Pt6MnZr (No. 123) was studied in r2SCAN, where its bulk modulus B0 equals 232 GPa.

Within r2SCAN+rVV10, hexagonal Li2O2 (P63/mmc) is found to have a bulk modulus B0 of 84 GPa. Measurements on it find a bulk modulus of 94.77 GPa (powder, synchrotron XRD in a diamond anvil cell to 57 GPa).

olivine-type NiLiPO4 was studied in r2SCAN+U, where its bulk modulus B0 equals 111 GPa. In the lab, it shows a bulk modulus of 94 GPa (powder, synchrotron XRD in a diamond anvil cell to 39.7 GPa).

marcasite-type CoTe2 was studied in r2SCAN, where its bulk modulus B0 equals 75 GPa.

Within r2SCAN+U, Mn3Mg2O8 (No. 12) is found to have a bulk modulus B0 of 140 GPa.

Sc2Tc3Fe (P63/mmc) was studied in r2SCAN, where its bulk modulus B0 equals 173 GPa.

Within r2SCAN, CdSiS3 (No. 7) is found to have a bulk modulus B0 of 22 GPa.

Rh12BaB6 (No. 166) was studied in r2SCAN, where its bulk modulus B0 equals 215 GPa.

Within r2SCAN, Heusler AlAu2Sc is found to have a bulk modulus B0 of 129 GPa.

Within r2SCAN+rVV10, NbCuTe2 (No. 11) is found to have a bulk modulus B0 of 76 GPa.

AgYTe2 (No. 113) was studied in r2SCAN+rVV10, where its bulk modulus B0 equals 47 GPa.

Within r2SCAN, TiCoP (Pnma) is found to have a bulk modulus B0 of 226 GPa.

ZrCrAs2 (P-3m1) was studied in r2SCAN, where its bulk modulus B0 equals 106 GPa.

Within r2SCAN+rVV10, Suzuki-type MgLi6Br8 is found to have a bulk modulus B0 of 27 GPa.

Ti3ON (No. 12) was studied in r2SCAN, where its bulk modulus B0 equals 208 GPa.

Within r2SCAN+U+rVV10, 2H-AlCuO2 (No. 194) is found to have a bulk modulus B0 of 189 GPa. Measurements on AlCuO2 (R-3m) find a bulk modulus of 200 GPa (high-pressure X-ray diffraction).